DFT results

Within GW (G0W0 from HSE06), HfO4W [Cmmm, No. 65] is found to have a calculated minimum direct energy gap of 1.56 eV, a Z(VBM) of 0.78 and a QP weight at the CBM of 0.79.

AgBiMo4O14 [I4, No. 79] was studied in GW (G0W0 from r2SCAN), where its calculated minimum direct energy gap equals 4.62 eV, its Z(VBM) equals 0.73, its QP weight at the CBM equals 0.78, its calculated Eg (with SOC) equals 4.29 eV and its calculated direct band gap with SOC equals 4.29 eV.

Cl2DyGeY [P3m1, No. 156] was studied in HSE (remark: 4f levels left out), where its calculated minimum direct energy gap equals 0.94 eV.

NaLiTlSb [F-43m] was studied in HSE, where its calculated minimum direct energy gap equals 0.71 eV, its calculated Eg (with SOC) equals 0.27 eV and its calculated direct band gap with SOC equals 0.27 eV.

Cl6KNaOs [P312, No. 149] was studied in r2SCAN+rVV10, where its calculated minimum direct energy gap equals 0.48 eV and its calculated Eg (with SOC) equals 0.50 eV.

Within HSE, S3SnSr2 [C2/c, No. 15] is found to have a calculated minimum direct energy gap of 2.61 eV, a calculated Eg (with SOC) of 2.54 eV and a calculated direct band gap with SOC of 2.58 eV.

SrMgAmRuO6 [Pc] was studied in HSE, where its calculated minimum direct energy gap equals 1.58 eV.

Within HSE, CsTlTiO3 [Cmcm] is found to have a calculated minimum direct energy gap of 4.45 eV, a calculated Eg (with SOC) of 3.97 eV and a calculated direct band gap with SOC of 4.33 eV.

Within HSE, Mn2O9Sr3Ta [P-3m1, No. 164] is found to have a calculated minimum direct energy gap of 1.71 eV and a calculated Eg (with SOC) of 1.69 eV.

Na2PuScTe4 [P2/m, No. 10] was studied in r2SCAN+rVV10, where its calculated minimum direct energy gap equals 0.80 eV and its calculated Eg (with SOC) equals 0.58 eV.

Within HSE, cesium nitrate [Pmmn, No. 59] is found to have a calculated minimum direct energy gap of 5.23 eV and a calculated Eg (with SOC) of 5.23 eV.

Within r²SCAN, F6InLiPd [P42nm, No. 102] is found to have a calculated minimum direct energy gap of 2.41 eV.

Cu2MgSiTe4 [I-42m, No. 121] was studied in HSE, where its calculated minimum direct energy gap equals 1.65 eV, its calculated Eg (with SOC) equals 1.34 eV and its calculated direct band gap with SOC equals 1.42 eV.

B6FLiO9 [Pna21, No. 33] was studied in r²SCAN, where its calculated minimum direct energy gap equals 7.20 eV.

Within HSE, Cs2Th(BO3)2 [R-3m] is found to have a calculated minimum direct energy gap of 5.80 eV, a calculated Eg (with SOC) of 5.80 eV and a calculated direct band gap with SOC of 5.80 eV.

AlSe8V4 [F-43m, No. 216] was studied in HSE, where its calculated minimum direct energy gap equals 1.10 eV.

In experiments on MgGeN2 (Pna21), the band gap is 4.28 eV (film, optical transmittance). Within GW (G0W0 from r2SCAN), orthorhombic MgGeN2 [Pna21] is found to have a calculated minimum direct energy gap of 4.63 eV, a Z(VBM) of 0.79, a QP weight at the CBM of 0.82, a calculated Eg (with SOC) of 4.63 eV and a calculated direct band gap with SOC of 4.63 eV.

Within HSE, MgFe2I8 [C2/m] is found to have a calculated minimum direct energy gap of 2.13 eV and a calculated Eg (with SOC) of 1.99 eV.

AgPdTi2F11 [C2/m] was studied in HSE, where its calculated minimum direct energy gap equals 2.89 eV.

Within HSE, BiCo2F9 [C2, No. 5] is found to have a calculated minimum direct energy gap of 3.32 eV and a calculated Eg (with SOC) of 3.28 eV.

Within HSE, Rb4S4V [P42/nmc, No. 137] is found to have a calculated minimum direct energy gap of 2.06 eV.

AgCl6RbY [C2, No. 5] was studied in HSE, where its calculated minimum direct energy gap equals 1.73 eV.

Within HSE, Mo3O8Tl [C2/m, No. 12] is found to have a calculated minimum direct energy gap of 2.40 eV.

Within r2SCAN+rVV10, C12H10Cl2N2S2 [Cc, No. 9] is found to have a calculated minimum direct energy gap of 2.69 eV.